PBE predicts that Ga<sub>4</sub>Al<sub>3</sub>P<sub>7</sub> (gallium aluminum phosphide) (R3m) has an a of 3.893 Å and a unit cell dimension c of 66.73 Å.
PBEsol predicts that the point defect Sn<sub>Ge</sub> in CGeSi<sub>14</sub> (P3m1) (1/4 substitution) has an a of 3.759 Å, a unit cell dimension c of 24.98 Å, a ⟨d<sub>NN</sub>⟩ (dopant site, 4-fold coordination) of 2.490 Å and a per-atom volume change ΔV/V<sub>0</sub> of 0.790 %.
r2SCAN gives epsilon-ZrH2 (I4/mmm) an a of 3.522 Å and a unit cell dimension c of 4.430 Å. When ZrH2 (I4/mmm) is measured, a = 3.495, c = 4.463 Å (diffraction).
r²SCAN+D3(BJ) predicts that HfSe<sub>3</sub>TeZr (Pm) has an a of 6.403 Å, a length of lattice vector b of 3.821 Å and a unit cell dimension c of 6.608 Å.
r²SCAN+D3(BJ) predicts that the point defect As<sub>Se</sub> (site 5 of 7) in Mo<sub>2</sub>SSe<sub>7</sub>W<sub>2</sub> (Pm) (1/14 substitution) has an a of 5.701 Å, a length of lattice vector b of 3.293 Å, a unit cell dimension c of 12.78 Å, a ⟨d<sub>NN</sub>⟩ (dopant site, 3-fold coordination) of 2.508 Å and a per-atom volume change ΔV/V<sub>0</sub> of -0.948 %.
r2SCAN gives CuAgGa<sub>2</sub>Se<sub>4</sub> (copper silver gallium selenide) (I-4) an a of 5.786 Å and a unit cell dimension c of 11.15 Å.
PBE predicts that the point defect Sb<sub>Si</sub> (10-fold site) in CuGe<sub>2</sub>PdSi<sub>2</sub> (R3m) (1/8 substitution) has an a of 4.286 Å, a unit cell dimension c of 19.79 Å, a ⟨d<sub>NN</sub>⟩ (dopant site, 10-fold coordination) of 2.891 Å and a per-atom volume change ΔV/V<sub>0</sub> of 3.243 %.
PBEsol predicts that the point defect In<sub>Bi</sub> in intermetallic MgBi (P-6m2) ((0001)-oriented, in-plane biaxial strain of +1%, 1 of 18 sites doped) has an a of 3.683 Å, a unit cell dimension c of 4.569 Å, a ⟨d<sub>NN</sub>⟩ (dopant site, 6-fold coordination) of 3.056 Å and a per-atom volume change ΔV/V<sub>0</sub> of 0.259 %.
PBE+D3(BJ) predicts that the point defect Al<sub>In</sub> (site 4 of 4) in In<sub>4</sub>SSe<sub>3</sub> (P3m1) (1/16 substitution) has an a of 3.977 Å, a unit cell dimension c of 16.47 Å, a ⟨d<sub>NN</sub>⟩ (dopant site, 4-fold coordination) of 2.425 Å and a per-atom volume change ΔV/V<sub>0</sub> of -1.151 %.
PBE predicts that Li<sub>2</sub>SrHfGe<sub>2</sub> (lithium strontium hafnium germanide) (P-62m) has an a of 6.923 Å and a unit cell dimension c of 8.872 Å.
PBEsol predicts that the point defect In<sub>Ge</sub> in GeMgO<sub>3</sub> (C2/m) (25% In-doped) has an a of 12.65 Å, a length of lattice vector b of 3.114 Å, a unit cell dimension c of 5.922 Å, a ⟨d<sub>NN</sub>⟩ (dopant site, 4-fold coordination) of 2.023 Å and a per-atom volume change ΔV/V<sub>0</sub> of 4.744 %.
PBEsol predicts that the point defect Mn<sub>Cu</sub> (site 2 of 2) in kesterite Cu<sub>2</sub>S<sub>4</sub>SnZn (doped with 12.5% manganese and biaxially strained by -0.8% in the (001) plane) has an a of 5.339 Å, a unit cell dimension c of 11.01 Å, a ⟨d<sub>NN</sub>⟩ (dopant site, 4-fold coordination) of 2.337 Å and a per-atom volume change ΔV/V<sub>0</sub> of 1.191 %.
PBE gives stumpflite (PtSb) an a of 4.227 Å, a unit cell dimension c of 5.537 Å, a density ρ of 12.28 g cm⁻³, a mean nearest-neighbor separation of 2.787 Å and a shortest interatomic contact of 2.769 Å. Experiment gives it a = 4.13, c = 5.483 Å (NiAs type).
PBE predicts that the point defect Zr<sub>Ta</sub> in K<sub>2</sub>TaNbO<sub>6</sub> (potassium tantalum niobium oxide) (Pmm2) (1/4 substitution) has an a of 4.041 Å, a length of lattice vector b of 8.076 Å, a unit cell dimension c of 4.118 Å, a ⟨d<sub>NN</sub>⟩ (dopant site, 6-fold coordination) of 2.109 Å and a per-atom volume change ΔV/V<sub>0</sub> of 1.646 %.
PBE gives the point defect Sn<sub>In</sub> in CuPt-ordered As<sub>2</sub>GaIn (R3m) (+0.8% biaxial strain in the (0001) plane (cubic {111}), 14.3% Sn substitution) an a of 4.257 Å, a unit cell dimension c of 20.78 Å, a ⟨d<sub>NN</sub>⟩ (dopant site, 4-fold coordination) of 2.669 Å and a per-atom volume change ΔV/V<sub>0</sub> of 0.593 %.
LDA predicts that the point defect Ge<sub>P</sub> in InPS<sub>4</sub> (I-4) (1/5 substitution) has an a of 5.454 Å, a unit cell dimension c of 9.139 Å, a ⟨d<sub>NN</sub>⟩ (dopant site, 4-fold coordination) of 2.203 Å and a per-atom volume change ΔV/V<sub>0</sub> of 0.320 %.
PBEsol predicts that ScIn<sub>2</sub>AlO<sub>6</sub> (scandium indium aluminum oxide) (R3) has an a of 5.272 Å and a unit cell dimension c of 14.05 Å.
r²SCAN+D3(BJ) predicts that Mo<sub>4</sub>S<sub>4</sub>SeTe<sub>3</sub> (Pm) has an a of 5.693 Å, a length of lattice vector b of 3.314 Å and a unit cell dimension c of 13.64 Å.
r2SCAN predicts that zinc blende SZn has an a of 5.389 Å. In experiments on it, a = 5.409 Å (zincblende, pure end member of linear composition fit).
PBE gives the point defect Hf<sub>Cr</sub> in fluorite-type CrH<sub>2</sub> (1/8 substitution) (remark: not the ground state) an a of 4.198 Å, a ⟨d<sub>NN</sub>⟩ (dopant site, 8-fold coordination) of 1.988 Å and a per-atom volume change ΔV/V<sub>0</sub> of 6.480 %.
PBE predicts that the point defect Cl<sub>O</sub> (next to 2 Ir and 1 Ru) in TiRuIr<sub>2</sub>O<sub>8</sub> (titanium ruthenium iridium oxide) (Pmmm) (1/16 substitution) has an a of 3.168 Å, a length of lattice vector b of 6.690 Å, a unit cell dimension c of 6.413 Å, a ⟨d<sub>NN</sub>⟩ (dopant site, 3-fold coordination) of 2.210 Å and a per-atom volume change ΔV/V<sub>0</sub> of 4.838 %.
PBE gives the point defect Cu<sub>Ni</sub> in Co<sub>3</sub>NiSi<sub>8</sub> (cobalt nickel silicide) (Pm-3m) (1/4 substitution) an a of 5.378 Å, a ⟨d<sub>NN</sub>⟩ (dopant site, 8-fold coordination) of 2.396 Å and a per-atom volume change ΔV/V<sub>0</sub> of 0.480 %.
PBEsol gives Sc<sub>2</sub>ZnSnO<sub>6</sub> (scandium zinc tin oxide) (R3) an a of 5.305 Å and a unit cell dimension c of 14.24 Å.
r2SCAN gives Ti substituting for Ca (15-fold site) in Ca2AuN (Cmcm) (6.25% Ti) an a of 3.486 Å, a length of lattice vector b of 17.90 Å, a unit cell dimension c of 4.924 Å, a ⟨d<sub>NN</sub>⟩ (dopant site, 2-fold coordination) of 1.849 Å and a per-atom volume change ΔV/V<sub>0</sub> of -2.387 %.